Calculated properties

r2SCAN meta-GGA run on CaNiAu5As3 in #6, spin-paired calculation finished: V/N = 18.7 Å³/atom
r2SCAN meta-GGA run on Y2ZrBi2Se in #194, (11-22) slab finished: surface energy = 0.88 J/m²
r2SCAN meta-GGA run on SrV2O4Se2 in #12 finished: ΔHf = -2.15 eV per atom
HSE06 hybrid DFT run on Cs7KTl4Mn4Br12Cl12 in #5 finished: computed E_gap = 0.92 eV
r2SCAN meta-GGA run on Nb2Cr2Mn2Ga3C3 in #15 finished: largest atomic magnetic moment = 2.67 μB, saturation magnetisation μ_0M_s = 0.71 T, absolute DOS spin polarization at EF = 8 %, min(E_non-FM) − EFM = 5 meV per magnetic atom
r²SCAN+rVV10 run on CsYMo2O8 in #13 finished: net magnetic moment μ = 0.00 Bohr magnetons per atom
r2SCAN meta-GGA run on strontium carbonate in #194 finished: V/N = 17.2 Å³/atom; vs measured: SrCO3 (Pnma): volume = 12.76 Å³/atom (diffraction)
r²SCAN+U run on MoO(OH) in #31 finished: G-modulus = 64 GPa, elastic modulus = 169 GPa
r2SCAN meta-GGA run on hexagonal BaTiHO2 finished: net magnetic moment μ = 0.00 Bohr magnetons per atom
r2SCAN meta-GGA run on Nb2FeCo in #166 (remark: the magnetic order is undecided) finished: net magnetic moment μ = 0.03 Bohr magnetons per atom
r²SCAN+rVV10 run on FeRuP3 in #36 finished: ρ = 6.03 g/cc, energy above the lowest-energy combination of other phases = 165 meV/atom, atomisation energy per atom = 4.90 eV per atom, DOS at the Fermi level = 0.04 per eV per atom
r2SCAN meta-GGA run on MnFeGe2 in #25 finished: ρ = 7.20 g/cc, energy above the lowest-energy combination of other phases = 60 meV/atom, atomisation energy per atom = 3.97 eV per atom, DOS at the Fermi level = 0.44 per eV per atom
r²SCAN+rVV10 run on Cr4Sb2P3 in #6 finished: ρ = 5.90 g/cc, energy above the lowest-energy combination of other phases = 37 meV/atom, atomisation energy per atom = 3.85 eV per atom, DOS at the Fermi level = 0.22 per eV per atom
r2SCAN meta-GGA run on LiMnCrS3 in #161 finished: ρ = 3.69 g/cc, energy above the lowest-energy combination of other phases = 88 meV/atom, atomisation energy per atom = 4.01 eV per atom
HSE06 hybrid DFT run on Li3CoH6 in #12 finished: computed smallest direct band-gap energy Eg,dir = 4.95 eV
r²SCAN+U+rVV10 run on FeBrCl2 in C2/c, (201) surface finished: surface energy = 0.14 J/m²